{"compound": "EuP12Ru4", "space_group": "Im-3", "method": "LDA", "min. optical phonon freq. at Γ (imag. as negative) [cm⁻¹]": 88.32}
{"compound": "Al2Ge2La", "space_group": "P-3m1", "method": "PBE", "min. optical phonon freq. at Γ (imag. as negative) [cm⁻¹]": 93.82}
{"compound": "hexagonal trilithium phosphide", "system": "+3% biaxial strain parallel to (0001), zero out-of-plane strain", "method": "CHGNet 0.3.0 (machine-learned potential)", "min. optical phonon freq. at Γ (imag. as negative) [cm⁻¹]": 124.8}
{"compound": "MgO4SnZn", "space_group": "Imma", "method": "PBEsol", "min. optical phonon freq. at Γ (imag. as negative) [cm⁻¹]": 121.5}
{"compound": "CdLi3", "space_group": "Fm-3m", "system": "fixed Li3Pt cell", "method": "PBE", "min. optical phonon freq. at Γ (imag. as negative) [cm⁻¹]": 264.6}
{"compound": "MoRuSi", "space_group": "F-43m", "method": "MACE-MPA-0 (machine-learned potential)", "min. optical phonon freq. at Γ (imag. as negative) [cm⁻¹]": 250.9}
{"compound": "γ-titanium monoaluminide", "system": "fixed TiGa cell", "method": "WC", "min. optical phonon freq. at Γ (imag. as negative) [cm⁻¹]": 290.7}
{"compound": "HfGeO4", "space_group": "P-4m2", "method": "SevenNet-l3i5 (machine-learned potential)", "min. optical phonon freq. at Γ (imag. as negative) [cm⁻¹]": -76.15}
{"compound": "IrNi", "space_group": "Cmmm", "method": "PBEsol", "min. optical phonon freq. at Γ (imag. as negative) [cm⁻¹]": -119.8}
{"compound": "Ge2PbSi", "space_group": "P3m1", "method": "PET-OMat-S (machine-learned potential)", "min. optical phonon freq. at Γ (imag. as negative) [cm⁻¹]": 28.79}
{"compound": "AgMg2Pd", "space_group": "P4/mmm", "system": "+2.4% equibiaxial strain in (110)", "method": "PET-OMat-S (machine-learned potential)", "min. optical phonon freq. at Γ (imag. as negative) [cm⁻¹]": 79.72}
{"compound": "AlInPSb", "space_group": "R3m", "system": "+2% biaxial strain parallel to (0001), zero out-of-plane strain", "method": "r2SCAN", "min. optical phonon freq. at Γ (imag. as negative) [cm⁻¹]": 56.28}
{"compound": "LiIn", "space_group": "Fd-3m", "method": "r2SCAN", "remark": "doubtful", "min. optical phonon freq. at Γ (imag. as negative) [cm⁻¹]": 134.0}
{"compound": "MoN2Ti", "space_group": "P-6m2", "method": "MACE-MPA-0 (machine-learned potential)", "min. optical phonon freq. at Γ (imag. as negative) [cm⁻¹]": -118.2}
{"compound": "O9Pb3SnTi2", "space_group": "P4mm", "method": "PBE", "min. optical phonon freq. at Γ (imag. as negative) [cm⁻¹]": 25.01}
{"compound": "Mg3O7Zr2", "space_group": "I4/mmm", "method": "MACE-MPA-0 (machine-learned potential)", "min. optical phonon freq. at Γ (imag. as negative) [cm⁻¹]": -238.8}
{"compound": "hexagonal La2O3", "space_group": "P-3m1", "system": "+1.5% biaxial strain in the (0001) plane", "method": "PET-OMat-S+D3(BJ) (machine-learned potential)", "min. optical phonon freq. at Γ (imag. as negative) [cm⁻¹]": 102.5}
{"compound": "α-gallium(III) phosphate", "system": "at 8 GPa", "method": "LDA", "min. optical phonon freq. at Γ (imag. as negative) [cm⁻¹]": 53.82, "mean high-frequency relative permittivity": 3.033, "directionally averaged long-wavelength refractive index": 1.742, "birefringence Δn (ne − no)": 0.022, "observed": "GaPO4 (P3121) at ambient pressure: electronic permittivity = 2.57 (optical); GaPO4 (quartz type, P3121) at ambient pressure: refractive index = 1.603 (at 589 nm)"}
{"compound": "GaInP2", "space_group": "P3m1", "method": "PBEsol", "min. optical phonon freq. at Γ (imag. as negative) [cm⁻¹]": 43.77}
{"compound": "ZrTi3Si4", "space_group": "Pm", "method": "PET-MAD-S 1.6 (machine-learned potential)", "min. optical phonon freq. at Γ (imag. as negative) [cm⁻¹]": 156.5}
{"compound": "GdAlO3 (gadolinium orthoaluminate)", "space_group": "P3m1", "method": "rigid-ion Morse (force field)", "remark": "doubtful: it relaxed to a cell whose proportions differ from the given one's by over 8%", "min. optical phonon freq. at Γ (imag. as negative) [cm⁻¹]": 142.6}
{"compound": "graphite (C)", "space_group": "P63/mmc", "method": "r2SCAN+rVV10", "min. optical phonon freq. at Γ (imag. as negative) [cm⁻¹]": 48.44}
{"compound": "MnO6Sr2Ti", "space_group": "P4/mmm", "method": "PET-OMat-S (machine-learned potential)", "remark": "not the ground state", "min. optical phonon freq. at Γ (imag. as negative) [cm⁻¹]": -32.43}
{"compound": "GeSi", "space_group": "Pmma", "system": "uniaxially strained by -2.4% along [001], zero transverse strain", "method": "Tersoff (force field)", "min. optical phonon freq. at Γ (imag. as negative) [cm⁻¹]": 177.3}